{"compound": "HgZn3Te4", "space_group": "P3m1", "system": "Al substituting for Zn (site 1 of 3), 16.7% Al", "method": "TPSS", "calculated energy separation between the highest filled and lowest empty states [eV]": 0.000}
{"compound": "HfO₂", "space_group": "P4₂/nmc", "system": "neutral O vacancy, 24-atom cell", "method": "PBE", "calculated widest band gap in the vicinity of the Fermi level [eV]": 2.775, "calculated energy separation between the highest filled and lowest empty states [eV]": 1.377, "measured": "undoped HfO2 (phase not stated): band gap = 5.8 eV (approximate)"}
{"compound": "NbCoSn half-Heusler(110) surface", "system": "8.3 Å film", "method": "PBEsol", "CBM depth below vacuum [eV]": 4.4}
{"compound": "Sr2Pd2In", "space_group": "C2/c", "method": "r²SCAN", "a-axis lattice constant [angstrom]": 10.46, "cell parameter along the b axis [angstrom]": 6.049, "length of lattice vector c [angstrom]": 8.355, "conventional-cell β [degrees]": 103.7, "measured": "a = 10.487, b = 6.035, c = 8.306 Å (Crystal structure determination, on the paper's own axes)"}
{"compound": "GeSi₂N₄", "space_group": "Cc", "system": "neutral Ge-on-Si antisite defect (site 2 of 2), 28-atom cell, from the pure elements", "method": "LAK", "remark": "doubtful: it includes the strain energy of another functional's geometry", "E_f [eV]": 2.4}
{"compound": "InGa₇As₇Se", "space_group": "P1", "system": "middle pair", "method": "PBEsol", "a-axis lattice constant [angstrom]": 7.771, "cell parameter along the b axis [angstrom]": 8.171, "length of lattice vector c [angstrom]": 12.56, "closest separation of the Se atom pair [angstrom]": 4.327}
{"compound": "mohite (Cu₂SnS₃)", "system": "(010) slab, 5.6 Å film", "method": "LDA", "surface formation energy [J m⁻²]": 0.6}
{"compound": "Se", "space_group": "C2", "method": "PBE", "maximum phonon frequency at Γ (simulation cell) [cm^-1]": 234.0}